- LiGaMn2O6 (R3), spins ferromagnetic: HSE06 calculated band gap 2.3 eV
- MgHf4InC2 (P-6m2): PET-OMat-S (machine-learned potential) bulk modulus 110 GPa
- Ag2AuIn (P4/mmm), on the lattice of Ni2AuIn: r2SCAN elastic constant C13 358.5 GPa, elastic constant C33 374.9 GPa, elastic constant C44 154.7 GPa, Poisson's ratio (Hill average) 0.430, longitudinal speed of sound in a polycrystal 5.203 km/s, transverse speed of sound in a polycrystal 1.825 km/s
- Sc5PSe4 (I4/m), +1.6% uniaxial strain along [100]: HSE06 calculated band gap 0.0 eV
- MgTiPd4 (Cmmm): HSE12 lowest optical phonon at the zone centre (negative if imaginary) 57.33 cm⁻¹
- CH3N3O2Se (P-1), at 2 GPa: DSH calculated band gap 6.9 eV
- AuAlO2 (I-42d): PBEsol volume 13 Å³/atom
- BaHOBr (P63mc), on the lattice of SrHOBr: r2SCAN mean electron effective mass 0.82 m_e
- Al3GaBP5 (Cm), +1% uniaxial strain along [001]: r2SCAN hole mass (harmonic mean over directions) 0.304 m_e, energy relative to the unstrained cell 0.700 meV/atom, uniaxial stress, positive in tension 1.232 GPa
- C22H12N2O2S (P-1), at 3 GPa: SCC-DFTB+LJ (tight binding) calculated band gap 1.4 eV
- Fe2Ir3 (C2/m), spins 120° spiral: LDA density of states within about 0.4 eV of the Fermi level 1.119 states/eV per atom, largest spin moment on one atom 1.844 μB, energy relative to the parallel start -51.55 meV per Fe atom
- ordered In0.5Al0.5Se (R-3m): SevenNet-0 (machine-learned potential) formation energy -0.6 eV/atom
- ordered Mg0.5Hg0.25Zn0.25S (P3m1): PBEsol (remark: without LO-TO splitting) highest zone-center phonon frequency 378 cm-1
- sinoite (Si2N2O): MS0 volume 12 Å³/atom; vs experimental value: volume 11.76 Å³/atom (diffraction)
- Co3Ru2 (P4/mmm): PBEsol formation energy 0.1 eV/atom
- CrRhPd6 (P4/mmm): PET-OMat-S (machine-learned potential) (remark: not the ground state) lowest optical phonon at the zone centre (negative if imaginary) 74.40 cm⁻¹
- VIr4Ge3 (I4/mmm): PET-OMat-S (machine-learned potential) (remark: without LO-TO splitting) highest zone-center phonon frequency 273 cm-1
- Fe2PtCo2NiGa2 (P-4m2): vdW-DF-cx density of states within about 0.2 eV of the Fermi level 0.598 states/eV per atom, spin polarisation near the Fermi level -49.72 %, largest spin moment on one atom 2.751 μB
- RhCo3 (P-6m2), +0.5% uniaxial strain along [0001]: LDA density of states within about 0.2 eV of the Fermi level 1.303 states/eV per atom, mean Fermi velocity 2.603 10⁵ m/s, spin polarisation near the Fermi level -5.11 %, largest spin moment on one atom 1.644 μB
- CuPt-ordered Ga2PAs (R3m), at 2 GPa: r2SCAN calculated band gap 1.6 eV; vs experimental value: Ga2PAs (alloy, F-43m) at ambient pressure: band gap 2.0 eV (300 K)
- ordered InAs0.25Sb0.75 (Pmm2): r2SCAN density 5.574 g/cm³, mean distance to the nearest neighbour 2.748 Å
- ScFeC2 (Amm2): vdW-DF-C09 density of states within about 0.2 eV of the Fermi level 0.550 states/eV per atom, mean Fermi velocity 2.309 10⁵ m/s, spin polarisation near the Fermi level -25.84 %, largest spin moment on one atom 0.790 μB
- ordered Mg0.25Cd0.75Se0.75Te0.25 (Pmm2), +0.5% biaxial strain in the (001) plane: r2SCAN lattice constant a 4.082 Å, lattice constant b 5.779 Å, lattice constant c 8.125 Å, density 6.290 g/cm³, mean distance to the nearest neighbour 2.822 Å, shortest distance from Cd to its first shell of neighbours 2.834 Å
- C6N4 (P21/c), +1.6% biaxial strain in the (010) plane, other dimensions held: HSE06+D3(BJ) calculated smallest direct gap 3.092 eV